Simulation summary

## ilmenite-type LiNbO3 in R-3, H substituting for O, 1 in 24
SevenNet-0 (machine-learned potential) results
substitutional energy: 3.38 eV

## ordered NiGaS2Br1.5Cl0.5, 2D sheet
r2SCAN results
magnetic moment: 0.03 μ_B/atom

## ordered SrTe0.5Se0.5 in P4/mmm
PBE0@PBE results
calculated bandgap: 3.33 eV

## ilmenite-type lithium tantalate(0001) slab, 19.3 Å thick layer
PBE results
ionization energy: 6.75 eV

## NaAu2CdGe2 in Imm2
PET-OMat-S (machine-learned potential) results
formation energy per atom: -0.17 eV/atom

## ordered In0.25Ga0.75Se0.75S0.25 in P3m1, neutral Se vacancy (VSe) (site 1 of 3), 32-atom simulation cell
PBE+D3 results
calculated electronic gap between occupied and empty levels: 0.365 eV

## rhombohedral Sb2Se3 in R-3m, neutral Sb vacancy, 35-atom cell, Se-rich
SevenNet-l3i5 (machine-learned potential) results
remark: doubtful: it includes the strain energy of another functional's geometry
formation energy E_f: 0.12 eV

## hexagonal-diamond germanium(10-10) slab, 3.5-Å-thick slab passivated with hydrogen
PBE results
electron affinity: 3.35 eV

## ordered ZnS0.5Se0.5 in P3m1, neutral Zn vacancy (VZn) (next to 3 S and 1 Se), 36-atom supercell at +1% (0001) epitaxial strain
LDA results
calculated largest energy gap near the Fermi level: 1.358 eV
calculated electronic gap between occupied and empty levels: 0.000 eV

## TiPt3Si4 in Pm, Zn at the Si position (ZnSi) (site 2 of 4), substituted fraction x = 1/16
r2SCAN results
substitutional energy: 0.25 eV

## cinnabar-type cadmium telluride(10-10) slab in P3_221, 13.3 Å thick layer
PBE results
calculated Eg (direct): 1.109 eV
experiment: bulk CdTe (F-43m): band gap 1.56 eV (bulk)

## chalcopyrite magnesium silicon arsenide
HSE06@PBE results
calculated bandgap: 1.80 eV
experiment: optical gap 1.83 eV (at an unstated temperature)

## NaLuO2(001) slab in I4_1/amd, 7.5 Å thick layer
PBE0@PBE results
calculated bandgap: 5.11 eV

## Pb2SnS2Se in P3m1, neutral Sn vacancy, under +1% of biaxial strain in the (0001) plane, 24-atom cell
PBE results
mean radial displacement of the defect's first coordination shell (positive outward): 0.069 Å
largest displacement of a host atom: 0.276 Å

## 2H-tantalum disulfide, neutral N interstitial (N_i), supercell of 24 atoms, under sulfur-rich conditions
PBE+D3(BJ) results
formation energy E_f: 1.40 eV

## L11 NiCu(11-20) slab, 7.5 Å thick layer
revPBE results
magnetic moment: 0.17 μ_B/atom

## CoAg(11-20) slab in R-3m, 9.5 Å thick layer
MACE-MPA-0 (machine-learned potential) results
surface energy per unit area: 0.91 J/m2

## Rh3Pb2Se2 in R-3m, S substituting for Se, 1 in 8
PBEsol results
a: 5.717 Å
cell length c: 14.33 Å
doped-site bond distance d_avg, averaged over the 3 nearest neighbours: 2.283 Å
ΔV/V (per-atom volumes): -0.610 %

## Sr3CrN3 in P6_3/m, In at the Cr position (InCr), substituted fraction x = 1/4
PW91 results
N(E) within ~0.4 eV of EF: 0.225 states/eV per atom
net spin magnetisation per cell: 0.001 μB
largest local magnetic moment (spin contribution): 0.000 μB

## Rb3CuO2 in P2_1/c, Ba at the Rb position (BaRb) (site 2 of 3), substituted fraction x = 1/12
PBE results
remark: doubtful: it includes the strain energy of another functional's geometry
substitutional energy: -0.47 eV

## Mg2TiGeO6 in R3, Au substituting for Mg (site 1 of 2), 1 in 8
PBE results
net spin magnetisation per cell: 1 μB
largest local magnetic moment (spin contribution): 0.470 μB

## ordered BiSbS1.5Te1.5 in Cm
MACE-MPA-0+D3(BJ) (machine-learned potential) results
atomic volume: 28.6 A^3/atom

## L12 FePd3(111) slab, 4.4 Å thick layer
MEAM (force field) results
surface energy per unit area: 1.77 J/m2

## CsCNS in Pnma
PBEsol results
atomic volume: 25.6 A^3/atom
experiment: volume 26.31 Å³/atom (diffraction)

## B4SbAs3 in P-43m
LDA results
formation energy per atom: 0.11 eV/atom

## MoReS4 in C2/m, sheet, 1 layer
PBE+D3(BJ) results
energy of cleavage: 0.59 J/m2

## half-Heusler ZrCoBi
PBEsol results
atomic volume: 19.3 A^3/atom

## MgSn2O3(010) slab in P2_1/m, 4.0 Å thick layer
PBE results
mean nearest-neighbour (NN) spacing: 2.094 Å
geometric slab thickness excluding atomic radii: 2.363 Å
smallest interatomic separation: 2.048 Å

## LiFeSSe(11-20) slab in P3m1, 7.0 Å thick layer
LDA results
remark: doubtful
calculated bandgap: 0.00 eV

## Pd3Li(111) slab in Pm-3m, 4.5 Å thick layer
PBE results
work function φ: 4.75 eV

## MgCd2Zn3O6 in P31m, (10-10) surface, 10.2 Å film
PBE results
electron affinity: 4.65 eV

## CsBaI3(010) slab in Pnma, 5.2 Å thick layer
r2SCAN results
electron affinity: 1.92 eV